First-principles data

rhombohedral SrCdF$_{4}$ (R$\bar{3}$m), P = 12 GPa by r2SCAN+D3(BJ) -> theoretical band gap 5.33 eV
rhombohedral ScInO$_{3}$ (R3c), (10$\bar{1}$0) plane strained biaxially by -1% by RPBE -> strain-induced change in total energy 1.774 meV atom⁻¹, mean in-plane normal stress in the tension-positive convention -2.260 GPa
hexagonal Li$_{6}$CuZn (P$\bar{6}$m2) by LDA -> theoretical band gap 0.00 eV
rock-salt tin monophosphide by PBE -> ρ 5.714 g/cc, mean NN distance 2.791 Å, a 5.583 Å, shortest Sn nearest-neighbor distance 2.791 Å [lab value: density 5.86 g/cm³ (NaCl type, high-pressure phase quenched to ambient, powder X-ray diffraction), a = 5.536 Å (NaCl type)]
rock-salt lead monotelluride (Fm$\bar{3}$m), P = 2 GPa by GFN1-xTB (tight binding) -> volume per atom 29.6 Å^3/atom [lab value: PbTe (Fm-3m) at ambient pressure: volume 33.73 Å³/atom (diffraction)]
PbSrZr2O6 (P4mm) by PBE -> min. optical phonon freq. at Γ (imag. as negative) -70.13 cm^-1, mean electronic dielectric constant ε$_{∞}$ 5.279, directionally averaged long-wavelength refractive index 2.298, optical birefringence (extraordinary minus ordinary) -0.079
rhombohedral Na$_{2}$HCl (R$\bar{3}$m) by PBEsol -> min. optical phonon freq. at Γ (imag. as negative) 127.6 cm^-1, mean electronic dielectric constant ε$_{∞}$ 2.859
RuNiAl2 (P4/mmm) by PBE -> min. optical phonon freq. at Γ (imag. as negative) 158.7 cm^-1
trigonal Ga$_{2}$AlSb$_{3}$ (P3m1) by rVV10 (remark: doubtful: it includes the strain energy of another functional's geometry) -> formation energy per atom -0.14 eV/atom
tetragonal ReMoO$_{6}$ (P4/mmm) by PET-OMat-S (machine-learned potential) (remark: without LO-TO splitting) -> highest phonon wavenumber at q = 0 (without LO–TO splitting) 724 cm^-1
copper monoiodide (CuI), 2D sheet, uniaxially strained in-plane by +3%, normal to a shortest lattice vector by PBE -> valence band maximum below the vacuum level 4.78 eV
cubic NbMo (Pm$\bar{3}$m) by PBEsol -> volume per atom 16.3 Å^3/atom
orthorhombic SnGeO$_{4}$ (Cmmm) by PBEsol -> volume per atom 11.1 Å^3/atom
trigonal Ge$_{2}$VSbSe$_{5}$ (P3m1) by optB88-vdW -> net magnetization 0.22 μB/atom
WReS$_{4}$, 2D sheet by PBE -> vacuum work function 4.32 eV
hexagonal tungsten(IV) sulfide (WS$_{2}$) (P6$_{3}$/mmc), (0001) plane strained biaxially by -1.5% by GFN1-xTB (tight binding) -> theoretical smallest valence-to-conduction band gap at the same k-point 2.362 eV [lab value: unstrained WS2 (P63/mmc): smallest direct gap 2.0 eV (300 K, A exciton transition energy, exciton binding not added)]